* tetragonal Al2Co4MoTa (P4/mmm, #123), under biaxial strain of +1.5% in the (001) plane: DFT-PBEsol lattice constant a 4.192 Å, lattice constant c 5.771 Å, density 9.280 g/cm³, mean distance to the nearest neighbour 2.539 Å, shortest distance from Mo to its first shell of neighbours 2.533 Å, longest distance from Mo to its first shell of neighbours 2.533 Å
* orthorhombic Ga3Hf2 (Cmcm, #63), +1.5% uniaxial strain parallel to [010]: DFT-PBEsol lattice constant a 3.292 Å, lattice constant b 25.56 Å, lattice constant c 4.168 Å, density 10.72 g/cm³, mean distance to the nearest neighbour 2.630 Å, shortest distance from Hf to its first shell of neighbours 2.812 Å
* orthorhombic ZnMg3SeS2Te (Pmm2, #25), Pmm2 ordering, 29% unlike pairs: DFT-HSE06 lattice constant a 4.134 Å, lattice constant b 4.181 Å, lattice constant c 11.63 Å, density 3.380 g/cm³, mean distance to the nearest neighbour 2.500 Å
* CoNi3Al4 (Pmmm), -1% biaxial strain in the (100) plane: DFT-r2SCAN lattice constant a 2.859 Å, lattice constant b 4.015 Å, lattice constant c 8.039 Å, density 6.172 g/cm³, mean distance to the nearest neighbour 2.456 Å, shortest distance from Al to its first shell of neighbours 2.449 Å
* UNTe (P4/nmm): rVV10 lattice constant a 3.907 Å, lattice constant c 8.512 Å, density 9.704 g/cm³, mean distance to the nearest neighbour 2.611 Å [measured: a = 3.917, c = 7.495 Å (diffraction), density 10.24 g/cm³ (PbFCl type, measured directly, not X-ray density, direct density measurement)]
* tetragonal GaV2S4 (I41/amd, #141), -2% uniaxial strain parallel to [110]: DFT-PBEsol lattice constant a 6.957 Å, lattice constant c 10.06 Å, density 4.093 g/cm³, mean distance to the nearest neighbour 2.311 Å, shortest distance from V to its first shell of neighbours 2.398 Å, longest distance from V to its first shell of neighbours 2.413 Å
* tetragonal Ag3AuBa2Ge4 (P-4m2, #115), at p = 6 GPa: DFT-r2SCAN lattice constant a 4.497 Å, lattice constant c 10.56 Å, density 8.442 g/cm³, mean distance to the nearest neighbour 2.767 Å, shortest distance from Au to its first shell of neighbours 2.620 Å, longest distance from Au to its first shell of neighbours 2.620 Å
* tetragonal Ga5Cu3Ru (I-4m2, #119), at p = 20 GPa: DFT-r2SCAN lattice constant a 3.763 Å, lattice constant c 17.33 Å, density 8.668 g/cm³, mean distance to the nearest neighbour 2.331 Å, shortest distance from Ga to its first shell of neighbours 2.300 Å, longest distance from Ga to its first shell of neighbours 2.967 Å
* monoclinic Sn2Pd7InAu2 (Cm, #8): DFT-r2SCAN lattice constant a 6.020 Å, lattice constant b 9.141 Å, lattice constant c 7.456 Å, density 12.32 g/cm³, mean distance to the nearest neighbour 2.758 Å, β of the conventional cell 101.6 °
* HfSnS2Te2 (P-3m1), +1% biaxial strain in the (0001) plane: r2SCAN+D3(BJ) lattice constant a 3.836 Å, lattice constant c 12.55 Å, density 6.398 g/cm³, mean distance to the nearest neighbour 2.740 Å, shortest distance from Te to its first shell of neighbours 2.856 Å, longest distance from Te to its first shell of neighbours 2.856 Å
* orthorhombic diyttrium trisulfide (Fddd, #70), under biaxial strain of +2% in the (001) plane: DFT-r2SCAN lattice constant a 8.113 Å, lattice constant b 11.32 Å, lattice constant c 23.33 Å, density 3.397 g/cm³, mean distance to the nearest neighbour 2.734 Å, shortest distance from Y to its first shell of neighbours 2.731 Å [measured: unstrained Y2S3 (δ, P21/m): density 3.87 g/cm³]
* rhombohedral GaNiRu2Sc4 (R-3m, #166): DFT-r2SCAN lattice constant a 4.553 Å, lattice constant c 22.36 Å, density 6.335 g/cm³, mean distance to the nearest neighbour 2.743 Å